compound & symmetry & system & theory & remark & calculated VBM–CBM gap [eV] & measured \\
\hline
Rh2Ni3Al10 & P4/mmm & - & DFT-PBE & - & 0.00 & - \\
4H-silicon carbide & P6$_3$mc & +1.2% shear strain between [11-20] and [1-100] & HSE06@PBE & - & 3.10 & unstrained SiC (4H, P63mc): band gap 3.23 eV (approximate) \\
Ca$_2$ScTaO$_6$ & P4/mmm & - & HSEsol & - & 3.25 & - \\
cubic PbZrO3 & Pm-3m & - & DFT-HSE06 & - & 3.50 & - \\
In2PSb & P3m1 & - & WC & - & 0.00 & - \\
GeSb2S4 & - & sheet, +0.5% biaxial strain in its plane & HSE06@PBE & doubtful: the step to a band edge, which was taken from another method's bands, may not hold here & 0.57 & - \\
chlorargyrite (silver chloride) & - & - & DFT-r2SCAN & - & 1.42 & band gap 3.2 eV (298 K) \\
RuCu4 & R-3m & - & MS2 & - & 0.00 & - \\
AlB2-type NbB2 & P6/mmm & - & WC & - & 0.00 & band gap 0 eV (a metal, no gap) \\
Bi$_4$AsTe$_4$I & C2/m & +3% biaxial strain in the (100) plane, other dimensions held & PBE+D3 & - & 0.00 & - \\
Pb$_2$GeSiO$_8$ & C2/m & - & DFT (LDA) & - & 0.17 & - \\
Hf$_4$ZrN$_5$ & Immm & - & DFT-PBEsol & - & 0.00 & - \\